Compound, Space group, Method, Remark, Result, measured
strontium yttrium aluminum sulfide SrYAlS4, "P2_1/m, no. 11", DFT-r2SCAN, -, E_hull 67 meV per atom; cohesive energy of the solid 5.06 eV atom⁻¹; D_calc 3.33 g/cm³, -
C17H14N2O4, P-1, r2SCAN+rVV10, -, formation energy -0.2 eV atom⁻¹, -
DyH2I, R-3m, r2SCAN+rVV10 shifted to the HSE06 gap, 4f levels left out, computed absorption edge offset above Eg 0.41 eV; threshold energy for direct absorption of 10 per micrometer 2.68 eV; optical absorption coefficient for vertical transitions at a wavelength of 589 nm 0.00 per μm; ideal PCE at 0.5 μm absorber thickness (direct transitions only) 7.5 %, -
thallium gold bromide TlAuBr2, "C2/m, no. 12", r2SCAN+rVV10, -, shortest Au–Br distance 2.42 angstrom; shortest Tl–Br distance 3.36 angstrom, -
Ni2V2O7 (nickel pyrovanadate), "C2/m, no. 12", DFT-HSE06, -, computed minimum direct band gap 3.35 eV, -
LaMgIn3 intermetallic, "I-4m2, no. 119", DFT-r2SCAN, -, La 5d partial density of states at the Fermi level per eV per La atom 1.21; La 4f partial density of states at the Fermi level per eV per La atom 0.21; In 5s partial density of states at the Fermi level per eV per In atom 0.14; In 5p partial density of states at the Fermi level per eV per In atom 0.30, -
CuI, P3m1, r2SCAN shifted to the HSE06 gap with spin–orbit coupling, -, static index of refraction (electronic only) 2.32; electronic contribution to the dielectric constant 5.41; index of refraction at 589 nm 2.44; double refraction at long wavelengths 0.071; Δn at 589 nm 0.084; threshold energy for direct absorption of 1 per micrometer 2.95 eV, "CuI (F-43m): electronic permittivity = 4.84; CuI (cubic, F-43m): refractive index = 2.346 (at 589 nm)"
AgGaSiSe4, "I-4, no. 82", r2SCAN+rVV10, -, per-atom electron population of the occupied Ag(4d) states 9.8; centre of gravity of the occupied Ag 4d states with respect to the top of the valence band -2.90 eV; per-atom electron population of the occupied Ga(4s) states 1.0; centre of gravity of the occupied Ga 4s states with respect to the top of the valence band -7.25 eV; per-atom electron population of the occupied Ga(4p) states 1.7; per-atom electron population of the occupied Si(3p) states 2.3, -
Na2AgAsO4, Pmn21, r2SCAN shifted to the HSE06 gap, -, threshold energy for direct absorption of 1 per micrometer 3.85 eV; computed absorption edge offset above Eg 0.56 eV; threshold energy for direct absorption of 10 per micrometer 5.64 eV; optical absorption coefficient for vertical transitions at a wavelength of 589 nm 0.00 per μm; ideal PCE at 0.5 μm absorber thickness (direct transitions only) 0.3 %, -
rubidium magnesium chloride RbMg2Cl5, "Cmcm, no. 63", r2SCAN+rVV10, -, hole effective mass along the c axis 0.57 m_e; effective hole mass parallel to a 27 m_e, -
BaMn2FeSi2O9, "C2, no. 5", r2SCAN+U, -, shear modulus G 46.6 GPa; Young's modulus E 123 GPa; Poisson ratio 0.32; D_calc 4.42 g/cm³; modulus of hydrostatic compression 104 GPa; AU 1.2, -
NaCo3(HPO4)2(PO4), "C2/c, no. 15", r2SCAN+U, -, per-atom electron population of the occupied O(2p) states 5.1; centre of gravity of the occupied O 2p states with respect to the top of the valence band -3.79 eV, -
BH3Se, Pmc21, r2SCAN+rVV10, -, average volume of boron atoms by Bader partitioning 4.3 Å3; average volume of hydrogen atoms by Bader partitioning 9.3 Å3; average volume of selenium atoms by Bader partitioning 27.6 Å3, -
K2HgBrCl3, "R-3m, no. 166", r2SCAN+rVV10, -, formation energy -1.5 eV atom⁻¹, -
MnGeTeO6, "P312, no. 149", DFT-HSE06, -, max abs(m) in Mn atomic spheres 4.37 μ_B, -
Sc3Rh intermetallic, "Immm, no. 71", DFT-r2SCAN, -, average volume of scandium atoms by Bader partitioning 16.0 Å3; average volume of rhodium atoms by Bader partitioning 33.9 Å3, -